First-principles data

Calculations on the point defect Va<sub>Pd</sub><sup>0</sup> (11-fold site) in Pd<sub>5</sub>MnAs (space group P4/mmm, #123) (supercell of 28 atoms) with r²SCAN yield a mean radial shift ⟨Δr⟩ of the defect's first neighbours (negative if inward) of -0.035 angstrom and a greatest distance moved by any host atom of 0.056 angstrom.
With HISS, we obtain for the (10-10) surface of AlZnAg<sub>2</sub>Y<sub>4</sub> (space group R-3m, #166) (film 7.3 angstroms in thickness) (remark: doubtful: it includes the strain energy of another functional's geometry) a surface energy σ of 1.30 J/m².
Calculations on the point defect Va<sub>Ta</sub><sup>0</sup> in a sheet of Ta<sub>3</sub>CSe<sub>3</sub> (pure-element reservoirs, 28-atom supercell) with PET-MAD-S 1.6 (machine-learned potential) yield a defect formation enthalpy ΔH<sub>f</sub> of 3.90 eV.
With r²SCAN, we obtain for a neutral Ba vacancy in BaMgAuAg (space group R3m) (32-atom cell) an electronic DOS in a window of about ±0.4 eV centered on the Fermi energy of 0.452 states/eV per atom.
With GGA-PBEsol, we obtain for Al<sub>2</sub>TiTa (space group P4/mmm, #123) a computed bandgap of 0.00 eV.
Calculations on the point defect P<sub>O</sub> (site 2 of 3) in Ba<sub>6</sub>O<sub>5</sub>F (space group C2/m, #12) (1 out of 15) with HISS yield an electronic DOS in a window of about ±0.4 eV centered on the Fermi energy of 0.146 states/eV per atom.
With r2SCAN+SOC, we obtain for a neutral W vacancy in Nb4WC2N3 (space group P-6m2) (40-atom cell) an electronic DOS in a window of about ±0.4 eV centered on the Fermi energy of 0.439 states/eV per atom.
With HSE, we obtain for CdPb<sub>2</sub>TeSe<sub>2</sub> (space group C2, #5) a computed bandgap of 0.68 eV.
Calculations on the (0 1 0) surface of MoVAs<sub>4</sub> (space group Cm, #8) (film 9.8 angstroms in thickness) with r²SCAN yield an electronic DOS in a window of about ±0.2 eV centered on the Fermi energy of 0.434 states/eV per atom.
Calculations on the (1 1 0) surface of strontium carbonate (space group Ama2, #40) (film 5.4 angstroms in thickness) with GGA-PBEsol yield a valence band maximum below the vacuum level of 5.82 eV.
With r2SCAN+SOC, we obtain for the (001) surface of CaRhSn2 (space group Cmcm) (7.5 Å film) (remark: doubtful) an electronic DOS in a window of about ±0.2 eV centered on the Fermi energy of 0.469 states/eV per atom.
With r²SCAN, we obtain for the point defect In<sub>Si</sub> (next to 2 Ge and 2 Si) in ordered Sn<sub>0.1</sub>Ge<sub>0.3</sub>Si<sub>0.6</sub> (space group I-4m2, #119) (1 out of 30) an a-axis lattice constant of 3.978 angstrom, a c lattice constant of 28.32 angstrom, a mean distance between the dopant and its 4 nearest neighbours of 2.567 angstrom and a per-atom volume change ΔV/V<sub>0</sub> of 1.170 %.
With r²SCAN, we obtain for Na substituting for Al (site 1 of 2) in SrAl4O7 (space group C2/c) (1 in 8) a cell spin magnetic moment of 2 Bohr magnetons and a largest on-site spin moment of 0.672 Bohr magnetons.
With GGA-PBEsol, we obtain for the point defect Zn<sub>Al</sub><sup>0</sup> (next to 4 Ag, 3 Al and 5 Zn) in Al<sub>4</sub>Zn<sub>4</sub>Ag<sub>3</sub> (space group P-1, #2) (supercell of 33 atoms) an electronic DOS in a window of about ±0.4 eV centered on the Fermi energy of 0.308 states/eV per atom.
Calculations on AgYS<sub>2</sub> (space group C2/m, #12) with HISS+SOC yield an electron effective mass m* of 0.81 m₀.
Calculations on the point defect Cd<sub>Ca</sub> in Ni<sub>2</sub>HfCa (space group P4/mmm, #123) (25% Cd-doped) with DFT-LDA yield an electronic DOS in a window of about ±0.4 eV centered on the Fermi energy of 0.601 states/eV per atom.
With HSE, we obtain for SrNiTeO6 (space group P312) an electron effective mass m* of 2.11 m₀.
With HSE, we obtain for the point defect Na<sub>Ca</sub> in TaCaBa<sub>2</sub>O<sub>6</sub> (space group C2/m, #12) (1 out of 4) (remark: doubtful: the cells may differ in a second way, such as a distortion that only some of them made, so their differences needn't come from the stated change) a substitution energy E<sub>sub</sub> of 5.68 eV.
Calculations on the point defect Va<sub>Pb</sub><sup>0</sup> (site 2 of 2) in Pb<sub>2</sub>FeLiO<sub>6</sub> (space group R3, #146) (supercell of 40 atoms) with r²SCAN yield an electronic DOS in a window of about ±0.4 eV centered on the Fermi energy of 0.152 states/eV per atom, a DOS spin polarization near E<sub>F</sub> of -78.92 %, a cell spin magnetic moment of 8.079 Bohr magnetons and a largest on-site spin moment of 1.915 Bohr magnetons.
Calculations on AgAu<sub>4</sub> (space group I4/m, #87) with HSE yield an electronic DOS in a window of about ±0.4 eV centered on the Fermi energy of 0.228 states/eV per atom.
Calculations on the point defect Va<sub>O</sub><sup>0</sup> (3-fold site) in IrSc<sub>6</sub>O<sub>12</sub> (space group R-3, #148) (supercell of 38 atoms) with HSE yield a computed largest E<sub>g</sub> near the Fermi energy of 1.776 eV, a computed HOMO-LUMO gap of 1.776 eV, a cell spin magnetic moment of 4 Bohr magnetons and a largest on-site spin moment of 1.052 Bohr magnetons.
Calculations on the point defect Zn<sub>i</sub><sup>0</sup> in Zn<sub>3</sub>Hg<sub>2</sub>S<sub>4</sub>Se (space group I-4m2, #119) (supercell of 30 atoms) with HSE yield a greatest distance moved by any host atom of 1.500 angstrom.
Measurements on undoped AuCsI4O12 (C2) find a band gap of 2.6 eV. Calculations on the point defect N<sub>O</sub> (site 3 of 6) in AuCsI<sub>4</sub>O<sub>12</sub> (space group C2, #5) (8.33% N-doped) with HSE yield a computed largest E<sub>g</sub> near the Fermi energy of 2.893 eV, a computed HOMO-LUMO gap of 2.893 eV, a cell spin magnetic moment of 1 Bohr magnetons and a largest on-site spin moment of 0.739 Bohr magnetons.
Calculations on Si substituting for In in InAsS (space group P21/m) (1 in 8) with vdW-DF-cx (remark: doubtful: it includes the strain energy of another functional's geometry) yield a substitution energy E<sub>sub</sub> of 1.02 eV.
With r²SCAN, we obtain for a nanosheet of Ge<sub>2</sub>PtS<sub>2</sub>Te<sub>2</sub> (space group C2/m, #12) (layer count 1) (remark: doubtful: it includes the strain energy of another functional's geometry) a ΔH<sub>f</sub> of -0.28 eV atom⁻¹.
Calculations on the point defect B<sub>N</sub> in MnSr<sub>3</sub>N<sub>3</sub> (space group P6<sub>3</sub>/m, #176) (1 out of 12) with HSE (remark: doubtful: the run may have ended in a false, metastable or unconverged electronic or spin state) yield an electronic DOS in a window of about ±0.4 eV centered on the Fermi energy of 0.090 states/eV per atom and a DOS spin polarization near E<sub>F</sub> of 59.91 %.
With r²SCAN, we obtain for the point defect Va<sub>Zn</sub><sup>0</sup> in ZnAuRh<sub>2</sub>Ba<sub>4</sub> (space group P-6m2, #187) (supercell of 32 atoms) a mean radial shift ⟨Δr⟩ of the defect's first neighbours (negative if inward) of 0.250 angstrom and a greatest distance moved by any host atom of 0.250 angstrom.
Experimentally, Y2O3 (cubic, Ia-3) has a formation enthalpy of -455.4 kcal/mol (298 K). With SevenNet-0 (machine-learned potential), we obtain for monoclinic Y2O3 (space group C2/m) a ΔH<sub>f</sub> of -3.54 eV atom⁻¹.
Calculations on the (110) surface of TaNb2Mo3 (space group P4/mmm) (6.8 Å film) with HSE yield a computed bandgap of 0.00 eV.
With SG4, we obtain for NiIrLa<sub>6</sub> (space group P-1, #2) a computed bandgap of 0.00 eV.
With GGA-PBEsol, we obtain for the (1 1 1) surface of Ti<sub>3</sub>Sb (space group Pm-3m, #221) (film 7.1 angstroms in thickness) an electron work function of 4.14 eV.
Calculations on the (0 1 0) surface of Hg<sub>3</sub>SSe<sub>2</sub> (space group Cc, #9) (film 12.8 angstroms in thickness) with DFT-LDA yield an E<sub>vac</sub> − E<sub>CBM</sub> of 5.14 eV.